According to r2SCAN meta-GGA, HfZrTiSiO8 (space group P2) (+2% biaxial strain in the (100) plane) has a mean atomic volume of 12 Å^3/atom. When LaB4 (P4/mbm) is measured, the volume is 11.21 Å³/atom (diffraction). According to PET-MAD-S 1.6 (machine-learned potential), tetragonal LaB$_{4}$ (space group P4/mbm) has a mean atomic volume of 11 Å^3/atom. According to DFT (PBE), cubic Sc$_{6}$MgCdC$_{2}$ (space group Fm-3m) (+1.5% (001) biaxial strain) has a mean atomic volume of 20 Å^3/atom. According to EAM (force field), W2Re (space group Fmmm) has a mean atomic volume of 15 Å^3/atom.